CaSnO3 (R-3): theory against experiment

### Lattice constant a
| source | value | notes |
|---|---|---|
| expt. | 5.487 Å | diffraction |
| GGA-PBE | 5.563 Å | calculated |
| r²SCAN | 5.515 Å | calculated |
| HSE | 5.5 Å | calculated |
| GGA-PBEsol | 5.506 Å | calculated |

### Volume
| source | value | notes |
|---|---|---|
| expt. | 13.29 Å³/atom | diffraction |
| PET-OMAD-S (machine-learned potential) | 13.31 Å³/atom | calculated |
| GGA-PBE | 13.81 Å³/atom | calculated |
| r2SCAN+rVV10 | 13.25 Å³/atom | calculated |
| r2SCAN+U | 13.37 Å³/atom | calculated |
| GGA-PBEsol | 13.33 Å³/atom | calculated |
| r2SCAN+D3(BJ) | 13.24 Å³/atom | calculated |
| PBE0 | 13.34 Å³/atom | calculated |
| PBEsol+U | 13.58 Å³/atom | calculated |
| r²SCAN | 13.37 Å³/atom | calculated |
| rev-vdW-DF2 | 13.51 Å³/atom | calculated |
| LDA | 12.96 Å³/atom | calculated |
| CAM-B3LYP | 13.36 Å³/atom | calculated |
| HSE06+D3 | 13.01 Å³/atom | calculated |
| HSE | 13.35 Å³/atom | calculated |

### Lattice constant c
| source | value | notes |
|---|---|---|
| expt. | 15.287 Å | diffraction |
| GGA-PBE | 15.46 Å | calculated |
| HSE | 15.36 Å | calculated |
| GGA-PBEsol | 15.23 Å | calculated |
| r²SCAN | 15.34 Å | calculated |

### Band gap
| source | value | notes |
|---|---|---|
| expt. | 4.4 eV | powder, optical absorption |
| DD-r2SCANH | 6.04 eV | calculated |
| GGA-PBE | 2.94 eV | calculated |
| PBEsol+D3(BJ) | 3.09 eV | calculated |
| mBJ | 4.87 eV | calculated |
| SCAN+rVV10 | 3.74 eV | calculated |
| LDA (VWN) | 3.02 eV | calculated |
| PBE0 | 5.59 eV | calculated |
| LDA | 3.01 eV | calculated |
| HLE17 | 3.82 eV | calculated |
| r²SCAN | 3.79 eV | calculated |
| r2SCAN0 | 5.95 eV | calculated |
| BLYP | 3.25 eV | calculated |
| GW (G₀W₀@r2SCAN) | 5.47 eV | calculated |
| GGA-PBEsol | 3.04 eV | calculated |